{"compound": "AlAsTe3", "space_group": "P21/m", "method": "vdW-DF3-opt2", "net magnetization [μB/atom]": 0.00}
{"compound": "MgNiP", "space_group": "P63/mmc", "method": "r2SCAN meta-GGA", "formation energy per atom [eV per atom]": -0.60}
{"compound": "SrGe2Br4", "space_group": "P-3m1, no. 164", "method": "r2SCAN+rVV10", "density [g/cm³]": 3.97, "energy relative to competing phases [meV atom⁻¹]": 71, "crystal binding energy relative to isolated atoms [eV per atom]": 3.49}
{"compound": "KSbF6 (potassium hexafluoroantimonate(V))", "space_group": "R-3, no. 148", "method": "HSE06 hybrid DFT", "calculated minimum vertical gap between the valence and conduction bands [eV]": 7.67}
{"compound": "LiMn2AsN", "space_group": "P4/mmm, no. 123", "method": "r2SCAN meta-GGA", "density [g/cm³]": 5.37, "crystal binding energy relative to isolated atoms [eV per atom]": 3.75, "total DOS at the Fermi energy [per eV per atom]": 0.26}
{"compound": "Cs2PdBiP", "space_group": "Ama2, no. 40", "method": "r2SCAN meta-GGA", "average volume per atom [Å^3/atom]": 37.3}
{"compound": "K2LuTe2Cl", "space_group": "P63/mmc, no. 194", "method": "DD-r2SCANH with spin-orbit coupling", "calculated electronic band gap [eV]": 2.53}
{"compound": "HfVBr6", "space_group": "P-31m, no. 162", "method": "r2SCAN+rVV10", "density [g/cm³]": 4.94, "energy relative to competing phases [meV atom⁻¹]": 4, "crystal binding energy relative to isolated atoms [eV per atom]": 4.02}
{"compound": "CsScMo2O8 (cesium scandium molybdate)", "space_group": "P-3m1, no. 164", "method": "r2SCAN meta-GGA", "formation energy per atom [eV per atom]": -2.59}
{"compound": "Cs3Co2O5", "space_group": "Pm, no. 6", "system": "transition: Curie", "method": "r2SCAN+U fit to orders, Monte Carlo", "T_C from J_ij fitted to energies of spin configurations [K]": 339}
{"compound": "Ca2AlOsO6", "space_group": "P21/c, no. 14", "method": "r2SCAN meta-GGA", "density [g/cm³]": 6.06, "energy relative to competing phases [meV atom⁻¹]": -21, "crystal binding energy relative to isolated atoms [eV per atom]": 5.92}
{"compound": "Rb2AgAuI6", "space_group": "C2/m, no. 12", "method": "r2SCAN+rVV10", "net magnetization [μB/atom]": 0.00}
{"compound": "FrSb3F10", "space_group": "Cm, no. 8", "method": "r2SCAN+rVV10", "valence-band-edge weight projected onto antimony s orbitals [%]": 34}
{"compound": "Na5Zr2F13", "space_group": "C2/m, no. 12", "method": "r2SCAN0", "average volume per atom [Å^3/atom]": 13.0, "expt.": "volume 13.34 Å³/atom (diffraction)"}
{"compound": "BiCl3 (bismuth trichloride)", "space_group": "P63/m, no. 176", "method": "r2SCAN meta-GGA", "bulk modulus B [GPa]": 18}
{"compound": "NBrCl4", "space_group": "R3m, no. 160", "method": "r2SCAN+D4", "average volume per atom [Å^3/atom]": 26.0}
{"compound": "Na3Fe5O8", "space_group": "P-4", "method": "HSE06 hybrid DFT", "E_g (HSE06) [eV]": 2.09}
{"compound": "Ca2SbCl", "space_group": "I41/amd, no. 141", "method": "HSEsol", "average volume per atom [Å^3/atom]": 28.9}
{"compound": "BaAg2TiSe4", "space_group": "I222, no. 23", "method": "r2SCAN meta-GGA", "calculated electronic band gap [eV]": 0.40}
{"compound": "Cu2V4O11", "space_group": "C2/m, no. 12", "method": "r2SCAN+rVV10", "net magnetization [μB/atom]": 0.00}
{"compound": "BaMg2F6", "space_group": "Fm-3m, no. 225", "method": "HSE06 hybrid DFT", "net magnetization [μB/atom]": 0.00}
{"compound": "MgBe(SO4)2", "space_group": "P-4, no. 81", "method": "r2SCAN meta-GGA", "density [g/cm³]": 2.26, "energy relative to competing phases [meV atom⁻¹]": 49, "crystal binding energy relative to isolated atoms [eV per atom]": 4.85}
{"compound": "Tl2SnCl6 (thallium hexachlorostannate)", "space_group": "Fm-3m, no. 225", "method": "r2SCAN meta-GGA", "calculated minimum vertical gap between the valence and conduction bands [eV]": 2.95}
{"compound": "CaHo2S4", "space_group": "I-42d", "system": "no spin", "method": "DFT (PBE)", "density [g/cm³]": 5.67, "expt.": "CaHo2S4 (orthorhombic, Pnma): density 5.1 g/cm³"}
{"compound": "Cs4Ni3RhO8", "space_group": "Amm2, no. 38", "method": "r2SCAN meta-GGA", "remark": "the magnetic order is undecided", "largest local moment [μ_B]": 1.22, "saturation magnetization [T]": 0.00, "energetic preference for ferromagnetism over the lowest-lying alternative ordering [meV per magnetic atom]": 0.0}
{"compound": "In4PbBi5", "space_group": "P3m1, no. 156", "method": "r2SCAN meta-GGA", "density [g/cm³]": 7.28, "energy relative to competing phases [meV atom⁻¹]": 32, "crystal binding energy relative to isolated atoms [eV per atom]": 2.42, "total DOS at the Fermi energy [per eV per atom]": 0.18}
{"compound": "ZnPt3O4", "space_group": "Cmmm", "system": "no spin", "method": "r2SCAN meta-GGA", "shear modulus μ [GPa]": 42, "Young's modulus [GPa]": 118}
{"compound": "Lu3TlB", "space_group": "Pm-3m, no. 221", "method": "r2SCAN meta-GGA", "net magnetization [μB/atom]": 0.00}
{"compound": "weberite-type Na2Te2O7", "method": "r2SCAN meta-GGA", "formation energy per atom [eV per atom]": -1.38}
{"compound": "CuPt3O6", "space_group": "Cmmm, no. 65", "method": "r2SCAN+rVV10", "density [g/cm³]": 11.17, "energy relative to competing phases [meV atom⁻¹]": -8, "crystal binding energy relative to isolated atoms [eV per atom]": 4.65, "total DOS at the Fermi energy [per eV per atom]": 0.15}
{"compound": "Na3LaSb2", "space_group": "Amm2, no. 38", "method": "r2SCAN+rVV10", "calculated electronic band gap [eV]": 0.83}
{"compound": "NaBi(BO3)2", "space_group": "Pa-3, no. 205", "method": "HSE06 hybrid DFT", "calculated electronic band gap [eV]": 3.47}